Computed values

## Ag2GeHgSe4 [Pmn21, No. 31], -1% (001) biaxial strain
DFT-HSE06 results
theoretical energy gap: 0.61 eV

## CdInLiSeTe2 [P1, No. 1], ordered P1 structure with 50% unlike-atom pairs
GW (G₀W₀@HSE06) results
theoretical energy gap: 1.86 eV

## Al4Co5 [I4/mmm]
PBEsol+DMFT results
theoretical energy gap: 0.00 eV

## ordered RbKPbSn0.5Si0.5 [Amm2, No. 38]
r2SCAN+rVV10 results
theoretical energy gap: 0.00 eV

## N2PbSiTi4 [P-6m2, No. 187], at the lattice parameters of Ti4SnSiN2
WC results
theoretical energy gap: 0.00 eV

## AlCSc2Y [P4/mmm, No. 123]
WC results
theoretical energy gap: 0.00 eV

## 1T-NbTe2 [P-3m1, No. 164]
HISS results
theoretical energy gap: 0.00 eV
experiment: NbTe2 (C2/m): band gap 0 eV (a metal, no gap)

## Ir2NiSe4 [C2/m, No. 12], uniaxial strain ε = -1.6% along [001]
DFT-HSE06 results
theoretical energy gap: 0.00 eV

## Pd5Pt3V4 [C2, No. 5], +1.5% (001) biaxial strain
OFR2 results
theoretical energy gap: 0.00 eV

## Ge2Pt3SiTi3 [Imm2, No. 44]
DFT-HSE06 results
theoretical energy gap: 1.69 eV

## Ca3MgW4O16 [C2]
DFT-r2SCAN results
theoretical energy gap: 3.84 eV

## NiAs-type NbS [P63/mmc, No. 194]
GW (G₀W₀@PBEsol) results
theoretical energy gap: 0.00 eV